- TiTaNbN₃ (space group #25), -2% uniaxial strain along [001]: DFT-PBEsol a 2.932 Å, lattice parameter b 8.429 Å, cell parameter along the c axis 4.943 Å, density ρ 9.890 g/cm³, average nearest-neighbor distance 2.166 Å, minimum first-shell distance around Ta 2.159 Å
- TiWN₂ (space group #187), at 2 GPa: DFT-PBEsol computed band gap E_g 0.00 eV
- zirconium(IV) silicate (space group #216), on the lattice of GeSiO4: rigid-ion Morse (force field) minimum optical phonon frequency ω_min at the Γ point (imaginary modes negative) -397.6 cm-1
- RuNiSi2 (space group P21), -1.2% biaxial strain in the (001) plane: DFT-PBEsol a 4.505 Å, lattice parameter b 4.547 Å, cell parameter along the c axis 4.613 Å, density ρ 7.589 g/cm³, average nearest-neighbor distance 2.362 Å, minimum first-shell distance around Ni 2.367 Å
- MgZnSiO₄ (space group #74), -1.6% biaxial strain in the (001) plane: DFT-PBEsol strain energy 3.625 meV per atom, average of the two in-plane principal stresses (tension taken as positive) -3.537 GPa
- TiO2 (space group P6222): Buckingham (force field) average volume per atom 21.4 A^3/atom [experiment: TiO2 (P42/mnm): volume = 10.39 Å³/atom (diffraction)]
- As₂Sb₂S₃Te₂Se, two-dimensional crystal: GLLB-SC computed lowest direct band-gap energy E_dir 1.440 eV
- Pd2GeSi (space group P21/m), +1.5% uniaxial strain along [010]: DFT-PBE average volume per atom 15.9 A^3/atom
- copper dichloride (space group #225): PBEsol+D3(BJ) N(E) within ~0.2 eV of E_F 1.377 states/eV per atom, mean carrier speed at the Fermi energy 1.979 10⁵ m/s, structural energy difference relative to the P4/mmm form 147.2 meV per atom
- In₂GaAlAs₄ (space group #25): DFT-PBEsol (remark: without LO-TO splitting) maximum zone-center phonon frequency (no LO-TO splitting) 338 cm-1
- TaTiSi₄ (space group #38): AM05 (remark: doubtful: it includes the strain energy of another functional's geometry) enthalpy of formation -0.56 eV per atom
- Cd₄Se₂STe (space group #25), +1.5% uniaxial strain along [100]: DFT (r2SCAN) longest Se–X distance (X = first-shell neighbor) 2.675 Å, average lateral strain -0.546 %